DFT results

DFT-r2SCAN run on As₈Ga₅In₃ (space group R3m), external pressure of 2 GPa finished: lattice constant a = 4.082 Å, lattice constant c = 80.38 Å, density = 5.549 g/cm³, mean distance to the nearest neighbour = 2.469 Å, shortest distance from Ga to its first shell of neighbours = 2.422 Å, longest distance from Ga to its first shell of neighbours = 2.478 Å
DFT-PBEsol run on GaGdZn (space group P6₃/mmc) finished: lattice constant a = 4.379 Å, lattice constant c = 7.170 Å, density = 8.155 g/cm³, mean distance to the nearest neighbour = 2.718 Å
r2SCAN+rVV10 run on Fe₂Ga₂O₅ (space group P3̄m1), magnetic ordering: ferromagnetic finished: lattice constant a = 3.116 Å, lattice constant c = 11.61 Å, density = 5.636 g/cm³, mean distance to the nearest neighbour = 1.932 Å
DFT-HSE06 run on Ga₂S₂SeTeZn (space group P1), uniaxial strain ε = +0.8% along [001] finished: lattice constant a = 5.568 Å, lattice constant b = 5.590 Å, lattice constant c = 6.643 Å, density = 4.606 g/cm³, mean distance to the nearest neighbour = 2.374 Å, shortest distance from Ga to its first shell of neighbours = 2.305 Å
DFT-HSE06 run on MgGa2SSe3 (space group P1) finished: lattice constant a = 5.682 Å, lattice constant b = 5.739 Å, lattice constant c = 6.661 Å, density = 4.130 g/cm³, mean distance to the nearest neighbour = 2.371 Å, longest distance from Ga to its first shell of neighbours = 2.421 Å
DFT-HSE06 run on PbCd2ZnSe4 (space group Cm) finished: lattice constant a = 15.49 Å, lattice constant b = 4.293 Å, lattice constant c = 8.152 Å, density = 5.786 g/cm³, mean distance to the nearest neighbour = 2.593 Å, β of the conventional cell = 120.6 °
DFT-PBEsol run on In2CuMnS4 (space group Amm2) finished: lattice constant a = 3.972 Å, lattice constant b = 7.908 Å, lattice constant c = 11.12 Å, density = 4.530 g/cm³, mean distance to the nearest neighbour = 2.365 Å
r2SCAN+D3(BJ) run on Ge₂SSe₃ (space group Cm) finished: lattice constant a = 11.03 Å, lattice constant b = 6.060 Å, lattice constant c = 6.155 Å, density = 4.021 g/cm³, mean distance to the nearest neighbour = 2.302 Å, β of the conventional cell = 123.7 °
DFT-r2SCAN run on Ge₃SeTe₂ (space group Immm) finished: lattice constant a = 4.138 Å, lattice constant b = 5.870 Å, lattice constant c = 12.39 Å, density = 6.090 g/cm³, mean distance to the nearest neighbour = 2.890 Å
DFT-HSE06 run on Cd₅Mg₂Te₇ (space group R3m), +0.75% equibiaxial strain in (0001) finished: lattice constant a = 4.657 Å, lattice constant c = 78.63 Å, density = 5.072 g/cm³, mean distance to the nearest neighbour = 2.828 Å, shortest distance from Cd to its first shell of neighbours = 2.842 Å, longest distance from Cd to its first shell of neighbours = 2.849 Å
DFT-HSE06 run on CaMg₅Se₆ (space group C2/m) finished: lattice constant a = 6.789 Å, lattice constant b = 11.77 Å, lattice constant c = 6.785 Å, density = 4.129 g/cm³, mean distance to the nearest neighbour = 2.702 Å, β of the conventional cell = 109.5 °
DFT-r2SCAN run on C15 NbCo2 (space group Fd-3m) finished: lattice constant a = 6.674 Å, density = 9.418 g/cm³, mean distance to the nearest neighbour = 2.495 Å; vs observed: a = 6.769 Å (C15, powder, XRD Rietveld)
DFT-PBE run on Ca3Sc2Ni13 (space group R-3m) finished: lattice constant a = 4.933 Å, lattice constant c = 36.23 Å
r2SCAN+rVV10 run on Hf₃Se₇SnTe (space group P3m1) finished: lattice constant a = 3.794 Å, lattice constant c = 25.32 Å, density = 7.020 g/cm³, mean distance to the nearest neighbour = 2.699 Å, shortest distance from Se to its first shell of neighbours = 2.674 Å, longest distance from Se to its first shell of neighbours = 2.705 Å
DFT-r2SCAN run on CoTa₂ (space group I4/mcm), uniaxial strain ε = -0.8% along [001] finished: lattice constant a = 6.097 Å, lattice constant c = 4.929 Å, density = 15.25 g/cm³, mean distance to the nearest neighbour = 2.554 Å, shortest distance from Ta to its first shell of neighbours = 2.598 Å, longest distance from Ta to its first shell of neighbours = 3.235 Å; vs observed: unstrained CoTa2 (I4/mcm): a = 6.116, c = 4.969 Å (diffraction)
r2SCAN+D3(BJ) run on Mo2NbSnS8 (space group Amm2) finished: lattice constant a = 12.15 Å, lattice constant b = 6.776 Å, lattice constant c = 11.48 Å, density = 4.639 g/cm³, mean distance to the nearest neighbour = 2.440 Å, shortest distance from Sn to its first shell of neighbours = 2.554 Å
DFT-HSE06 run on GeSe2 (space group I-42d), +1.6% biaxial strain in the (001) plane finished: lattice constant a = 6.107 Å, lattice constant c = 9.368 Å, density = 4.383 g/cm³, mean distance to the nearest neighbour = 2.370 Å, shortest distance from Ge to its first shell of neighbours = 2.370 Å, longest distance from Ge to its first shell of neighbours = 2.370 Å; vs observed: unstrained GeSe2 (I-42d): a = 5.731, c = 9.691 Å (powder X-ray diffraction); unstrained GeSe2 (orthorhombic): density 4.345 g/cm³
DFT-r2SCAN run on F₆FeNb (space group Fm3̄m) finished: lattice constant a = 7.994 Å, density = 3.416 g/cm³, mean distance to the nearest neighbour = 1.990 Å, shortest distance from Fe to its first shell of neighbours = 2.010 Å, longest distance from Fe to its first shell of neighbours = 2.010 Å
DFT-PBEsol run on hexagonal Mn5Ge3 (space group P63/mcm), -2.4% biaxial strain in the (0001) plane finished: lattice constant a = 6.854 Å, lattice constant c = 4.928 Å, density = 8.158 g/cm³, mean distance to the nearest neighbour = 2.387 Å, shortest distance from Mn to its first shell of neighbours = 2.370 Å, longest distance from Mn to its first shell of neighbours = 2.967 Å; vs observed: unstrained Mn5Ge3 (hexagonal, P63/mcm): a = 7.184, c = 5.053 Å
DFT-r2SCAN run on Re₃TaTi (space group Fmm2) finished: lattice constant a = 3.125 Å, lattice constant b = 4.520 Å, lattice constant c = 21.89 Å, density = 16.92 g/cm³, mean distance to the nearest neighbour = 2.672 Å, shortest distance from Ta to its first shell of neighbours = 2.726 Å
rVV10 run on C₁₇H₁₀FN₃O₂ (space group P1̄) finished: lattice constant a = 5.642 Å, lattice constant b = 7.345 Å, lattice constant c = 15.70 Å, density = 1.599 g/cm³, mean distance to the nearest neighbour = 1.190 Å, shortest distance from F to its first shell of neighbours = 1.380 Å; vs observed: a = 5.803, b = 7.565, c = 15.752 Å (single crystal, 293 K, single-crystal X-ray diffraction, on the paper's own axes)
DFT-r2SCAN run on r-Al₂Ti, +2% equibiaxial strain in (001) finished: lattice constant a = 4.027 Å, lattice constant c = 23.88 Å, density = 3.494 g/cm³, mean distance to the nearest neighbour = 2.738 Å, shortest distance from Ti to its first shell of neighbours = 2.741 Å, longest distance from Ti to its first shell of neighbours = 3.013 Å; vs observed: unstrained Al2Ti (HfGa2 type, I41/amd): a = 3.976, c = 24.36 Å; unstrained Al2Ti (I41/amd): density 3.512 g/cm³ (X-ray density)
r2SCAN+D3(BJ) run on TiSTe (space group P3m1) finished: lattice constant a = 3.582 Å, lattice constant c = 18.91 Å, density = 4.918 g/cm³, mean distance to the nearest neighbour = 2.529 Å, shortest distance from Te to its first shell of neighbours = 2.784 Å, longest distance from Te to its first shell of neighbours = 2.786 Å
DFT-r2SCAN run on S₂SeZn₃ (space group P4̄m2) finished: lattice constant a = 3.877 Å, lattice constant c = 16.44 Å, density = 4.561 g/cm³, mean distance to the nearest neighbour = 2.366 Å